* Mo: DFT (LDA) atomic volume 15.1 Å^3/atom [experiment: volume = 15.59 Å³/atom (diffraction)]
* beta1-Cu3Al [Fm-3m], at 5 GPa: DFT (r2SCAN) theoretical E<sub>gap</sub> 0.00 eV
* WTiN [Pmn2<sub>1</sub>]: DFT (PBEsol) atomic volume 11.8 Å^3/atom
* ZnSe, biaxial ε<sub>∥</sub> = -2.4%, (001) plane: Stillinger-Weber (force field) atomic volume 22.2 Å^3/atom [experiment: unstrained ZnSe (F-43m): volume = 22.55 Å³/atom (diffraction)]
* B2 CsCl, under an applied pressure of 3 GPa: hybrid DFT (HSE06) theoretical E<sub>gap</sub> 6.41 eV [experiment: CsCl (CsCl type, Pm-3m) at ambient pressure: band gap = 8.3 eV (mostly low-temperature values)]
* TaNb<sub>2</sub>N<sub>3</sub> [P-6m2]: DFT (PBEsol) lattice parameter a 2.931 Å, length of lattice vector c 8.587 Å, mass per unit volume 10.62 g/cm^3, mean distance to the closest neighbouring atom 2.213 Å
* RbO<sub>3</sub>F [R3m]: WC atomic volume 19.4 Å^3/atom
* NbVC<sub>2</sub> [P-6m2]: DFT (PBE) (remark: doubtful: it includes the strain energy of another functional's geometry) E<sub>form</sub> -0.37 eV per atom